compound; space group; system; theory; remark; result; experimental value
hexagonal MoWS2Se2; No. 187; uniaxially strained by +1% along [1-100]; PBE+D3(BJ); -; electron effective mass m* 0.63 m_e; -
otavite (CdCO3); R-3c; -3.6% biaxial strain in the (10-10) plane; DFT (PBE); -; calculated minimum direct band gap 3.684 eV; -
monoclinic GeSiO4; No. 3; uniaxially strained by -0.5% along [001]; DFT (r2SCAN); doubtful; direction-averaged hole mass m_h (harmonic mean) 4.639 m_e; -
nickeline (NiAs); P63/mmc; -; MS2; -; average volume per atom 13.7 Å³ per atom; volume = 14.07 Å³/atom (diffraction)
CuGaW2O8; P2; -0.75% biaxial strain in the (100) plane; DFT (PBEsol); doubtful; direction-averaged hole mass m_h (harmonic mean) 1.810 m_e; -
rhombohedral Ga3InO6; No. 146; -2.4% (0001) biaxial strain, out-of-plane dimension fixed; PET-OMAD-S (machine-learned potential); -; "E(ε) − E(0) 20.19 meV/atom; ⟨σ_∥⟩ (tension positive) -13.59 GPa"; -
rhombohedral GeSn9; No. 160; -; DFT (LDA); -; "crystallographic density D_x 5.794 g/cm³; ⟨d_NN⟩ 2.747 Å; length of lattice vector a 4.521 Å; length of lattice vector c 55.42 Å; mean bond length between the Sn site and its 4 nearest neighbours 2.778 Å"; -
tetragonal Al4CuIr; No. 123; -; DFT (PBEsol); -; electronic density of states near the Fermi level (within about 0.2 eV) 0.409 states/eV per atom; -